Sr2SnGe3(PO4)6 (space group P-1) by r²SCANh => volume 13 Å³/atom
BaNdON (space group P4/nmm, no. 129) by r²SCAN => volume 20 Å³/atom
Sc6Ta3C6S2Br (space group P-3m1, no. 164) by r²SCAN => volume 14 Å³/atom
Mn2Sc2SiO12 (space group P-1, no. 2) by r²SCAN+rVV10 => volume 16 Å³/atom
SrCdSiS4 (space group I-4, no. 82) by r²SCAN+rVV10 => volume 23 Å³/atom
Ni3Ga3Ge2 (space group R3m, no. 160) by r²SCAN => volume 14 Å³/atom
Mn3Co2As5 (space group R-3m, no. 166) by r²SCAN => volume 16 Å³/atom
Pt3Ag3Ga (space group P-6m2, no. 187) by r²SCAN => volume 17 Å³/atom
NaAlSe2 (space group Pna2_1, no. 33) by r²SCAN => volume 27 Å³/atom [experiment: NaAlSe2 (C2/c): volume = 24.88 Å³/atom (diffraction)]
Li6Mg2Cd3ZnTe6Br6 (space group Pm, no. 6) by r²SCAN => volume 30 Å³/atom
Y3GaC (space group Pnma) by r²SCAN => volume 23 Å³/atom
WNiP2 (space group P63/mmc) by r²SCAN => volume 13 Å³/atom
beryllium nitride (Be3N2) (space group P6_3/mmc, no. 194) by r²SCAN => volume 7 Å³/atom [experiment: Be3N2 (Ia-3): volume = 6.75 Å³/atom (diffraction)]
Ru7Nb3O20 (space group P2/c, no. 13) by r²SCAN => volume 11 Å³/atom
monoclinic lanthanum oxyorthosilicate by r²SCAN => volume 15 Å³/atom
K2ZrO2(O2) (space group Pbcn, no. 60) by r²SCAN => volume 17 Å³/atom
thulium oxide (Tm2O3) (space group Ia-3, no. 206) by r²SCAN => volume 14 Å³/atom [experiment: volume = 14.43 Å³/atom (diffraction)]
Ba31ScO31N (space group P4mm, no. 99) by r²SCAN0 => volume 21 Å³/atom
CuSbTe (space group P-3m1, no. 164) by r²SCAN => volume 28 Å³/atom
BiMg2SbAs2Br4 (space group R3m) by HSE06+D3 => volume 27 Å³/atom
CaY3CuAu3GaSi3 (space group P6_3/mmc, no. 194) by r²SCAN => volume 21 Å³/atom
lanthanum monoxide (LaO) (space group P4/nmm, no. 129) by r²SCAN => volume 18 Å³/atom
K3CaY3Sc6Ni6Bi8Se3 (space group P3m1) by r²SCAN+rVV10 => volume 26 Å³/atom
BaCaLaAlSe5 (space group Fmmm) by r²SCANh => volume 27 Å³/atom